At the GW (G0W0 from HSE06) level, Si substituting for P (next to 2 Al and 2 B) in Al3BP3As [Pmm2] (1 in 12) shows a calculated largest gap near E$_{F}$ of 0.618 eV and a calculated energy gap between occupied and unoccupied states of 0.618 eV.
At the revPBE0 level, Sn$_{Cd}^{0}$ in Cd$_{2}$SnBr$_{6}$ [C2/m, No. 12] (36 atoms/cell) shows a calculated largest gap near E$_{F}$ of 4.000 eV and a calculated energy gap between occupied and unoccupied states of 4.000 eV.
According to r²SCAN, Cd$_{La}$ in delafossite LaCuO$_{2}$ [R$\bar{3}$m, No. 166] (sublattice concentration 1/8) has a calculated largest gap near E$_{F}$ of 2.609 eV and a calculated energy gap between occupied and unoccupied states of 0.000 eV.
According to HSE06, Al$_{In}^{0}$ in ordered ZnIn$_{1.5}$Al$_{0.5}$O$_{4}$ [R$\bar{3}$m, No. 166] (28 atoms/cell) has a calculated largest gap near E$_{F}$ of 3.337 eV and a calculated energy gap between occupied and unoccupied states of 3.337 eV.
At the HSE06 level, a 2D slab of Bi$_{2}$Sb$_{4}$S$_{4}$Te$_{5}$ shows a calculated largest gap near E$_{F}$ of 0.958 eV and a calculated energy gap between occupied and unoccupied states of 0.958 eV.
According to r2SCAN+rVV10, Ga$_{4}$GeSb$_{2}$Te [I$\bar{4}$2m, No. 121] has a calculated largest gap near E$_{F}$ of 0.566 eV and a calculated energy gap between occupied and unoccupied states of 0.566 eV.
According to MS-B86bl, Au$_{Cs}^{0}$ in ordered Cs$_{0.5}$K$_{1.5}$AuSb [Pm, No. 6] (32 atoms/cell) has a calculated largest gap near E$_{F}$ of 1.016 eV and a calculated energy gap between occupied and unoccupied states of 1.016 eV.
According to HSE06, a neutral Rh-on-Y antisite in YRhF6 [R-3] (32-atom cell) (remark: doubtful: it relaxed to a cell whose proportions differ from the given one's by over 8%) has a calculated largest gap near E$_{F}$ of 2.224 eV and a calculated energy gap between occupied and unoccupied states of 2.224 eV.
At the DSH level, trirutile MgTa$_{2}$O$_{6}$ shows a calculated largest gap near E$_{F}$ of 5.510 eV and a calculated energy gap between occupied and unoccupied states of 5.510 eV. Experimentally, it has a band gap of 4.28 eV (absorption edge in optical transmission).
At the HSE06+D3(BJ) level, Mg$_{3}$Sn$_{5}$O$_{8}$ [Pm, No. 6] shows a calculated largest gap near E$_{F}$ of 1.175 eV and a calculated energy gap between occupied and unoccupied states of 1.175 eV.
At the PBEsol level, Lu$_{Ba}$ (site 1 of 2) in BaTiO$_{3}$ [C222$_{1}$, No. 20] (sublattice concentration 1/6) shows a calculated largest gap near E$_{F}$ of 2.205 eV and a calculated energy gap between occupied and unoccupied states of 0.000 eV. Experimentally, undoped BaTiO3 (phase not stated) has a band gap of 3.41 eV (polycrystal, thermal gap extrapolated to 0 K from high-temperature redox enthalpies, high-temperature equilibrium conductivity).
At the PBE0-1/3 level, Zn2TiO4 [Imma] shows a calculated largest gap near E$_{F}$ of 4.731 eV and a calculated energy gap between occupied and unoccupied states of 4.731 eV. In the lab, Zn2TiO4 (cubic inverse spinel, Fd-3m) shows an optical gap of 3.56 eV (direct Tauc plot, phase assigned within multiphase powder, diffuse reflectance Tauc plot).
According to LDA, Mg$_{Ge}$ in argutite (GeO$_{2}$) (sublattice concentration 1/8) (remark: doubtful: the moment doesn't fit the electron count, so bands are partly filled on this k-mesh) has a calculated largest gap near E$_{F}$ of 1.892 eV and a calculated energy gap between occupied and unoccupied states of 0.000 eV. As measured, undoped GeO2 (rutile, P42/mnm) has a band gap of 4.68 eV (10 K, optical absorption).
At the mTASK level, wolframite-type InVO$_{4}$ shows a calculated largest gap near E$_{F}$ of 2.445 eV and a calculated energy gap between occupied and unoccupied states of 2.445 eV.
At the HSE06 level, scheelite-type BaWO4 [I41/a] shows a calculated largest gap near E$_{F}$ of 6.339 eV and a calculated energy gap between occupied and unoccupied states of 6.339 eV.
At the optB88-vdW level, As$_{N}$ (5-fold site) in Mg$_{3}$BN$_{3}$ [P6$_{3}$/mmc, No. 194] (sublattice concentration 1/24) shows a calculated largest gap near E$_{F}$ of 0.287 eV and a calculated energy gap between occupied and unoccupied states of 0.287 eV.
At the HISS level, ordered Mg$_{0.25}$Hg$_{0.75}$Te [R3m, No. 160] shows a calculated largest gap near E$_{F}$ of 0.763 eV and a calculated energy gap between occupied and unoccupied states of 0.763 eV.
At the PBEsol level, V$_{Hg}^{0}$ in ordered Cd$_{0.25}$Hg$_{0.25}$Zn$_{0.5}$S [P$\bar{4}$2m, No. 111] (32 atoms/cell) (remark: doubtful: the moment doesn't fit the electron count, so bands are partly filled on this k-mesh) shows a calculated largest gap near E$_{F}$ of 1.084 eV and a calculated energy gap between occupied and unoccupied states of 0.000 eV.
At the LDA level, Sb$_{Mg}$ in Mg$_{2}$PN$_{3}$ [Cmc2$_{1}$, No. 36] (doped with 6.25% antimony) (remark: doubtful) shows a calculated largest gap near E$_{F}$ of 0.863 eV. In experiments on undoped Mg2PN3 (Cmc21), the band gap is 5.3 eV (powder, N K-edge X-ray emission and absorption spectroscopy).
According to HSEsol, SrHfO$_{3}$ [Pnma, No. 62] has a calculated largest gap near E$_{F}$ of 5.813 eV and a calculated energy gap between occupied and unoccupied states of 5.813 eV. In the lab, SrHfO3 (Pnma) shows a band gap of 6.1 eV (film, spectroscopic ellipsometry).
At the PBEsol level, In$_{Al}^{0}$ (next to 3 P and 1 Sb) in ordered In$_{0.6}$Al$_{0.4}$P$_{0.8}$Sb$_{0.2}$ [Cm, No. 8] (30 atoms/cell) shows a calculated largest gap near E$_{F}$ of 0.339 eV and a calculated energy gap between occupied and unoccupied states of 0.339 eV.
According to revPBE0, LaAlTa$_{2}$O$_{8}$ [Cm, No. 8] has a calculated largest gap near E$_{F}$ of 5.750 eV and a calculated energy gap between occupied and unoccupied states of 5.750 eV.
According to HISS, Co$_{Ni}$ (site 3 of 3) in PtNi$_{3}$O$_{6}$ [R3, No. 146] (sublattice concentration 1/12) has a calculated largest gap near E$_{F}$ of 2.477 eV, a calculated energy gap between occupied and unoccupied states of 2.477 eV, a net spin magnetization integrated over the cell of 1 μ_B and a largest local spin magnetic moment μ$_{spin}$ of 2.644 μ_B.
At the HSE06 level, V$_{Zn}^{0}$ (next to 4 Se) in ordered Cd$_{0.2}$Zn$_{0.8}$S$_{0.2}$Se$_{0.8}$ [I$\bar{4}$m2, No. 119] (30 atoms/cell) shows a calculated largest gap near E$_{F}$ of 2.098 eV and a calculated energy gap between occupied and unoccupied states of 0.000 eV.
According to PBEsol+SOC, Sr$_{2}$AlNbO$_{6}$ [Fm$\bar{3}$m, No. 225] has a calculated largest gap near E$_{F}$ of 2.961 eV and a calculated energy gap between occupied and unoccupied states of 2.961 eV.
At the SOGGA level, BiGaO$_{3}$ [P2$_{1}$/c, No. 14] shows a calculated largest gap near E$_{F}$ of 2.928 eV and a calculated energy gap between occupied and unoccupied states of 2.928 eV.
At the HISS level, Ba$_{2}$Sr$_{2}$Ge$_{2}$AsSe$_{7}$ [P1, No. 1] (two solute atoms near each other) shows a calculated largest gap near E$_{F}$ of 2.229 eV and a calculated energy gap between occupied and unoccupied states of 2.229 eV.
According to DD-RSH-CAM, ordered In$_{1.5}$Ga$_{0.5}$O$_{3}$ [R$\bar{3}$, No. 148] has a calculated largest gap near E$_{F}$ of 4.165 eV and a calculated energy gap between occupied and unoccupied states of 4.165 eV.
According to TASK, V$_{In}^{0}$ (site 3 of 5) in In$_{5}$GaP$_{6}$ [Cm, No. 8] (36 atoms/cell) has a calculated largest gap near E$_{F}$ of 1.708 eV and a calculated energy gap between occupied and unoccupied states of 0.000 eV.
At the r2SCAN+D3(BJ)-ATM level, Se$_{Si}$ in rutile-type SiO$_{2}$ (sublattice concentration 1/8) shows a calculated largest gap near E$_{F}$ of 3.341 eV and a calculated energy gap between occupied and unoccupied states of 3.341 eV. When undoped SiO2 (P42/mnm) is measured, the optical gap is 8.75 eV (single crystal, 290 K, optical absorption threshold).
At the r2SCAN+rVV10 level, Ga4Al3Sb7 [P1] shows a calculated largest gap near E$_{F}$ of 1.058 eV and a calculated energy gap between occupied and unoccupied states of 1.058 eV.
According to HSE06, V$_{O}^{0}$ (site 6 of 6) in ScZn$_{3}$AlO$_{6}$ [R3m, No. 160] (33 atoms/cell) has a calculated largest gap near E$_{F}$ of 2.099 eV and a calculated energy gap between occupied and unoccupied states of 2.099 eV.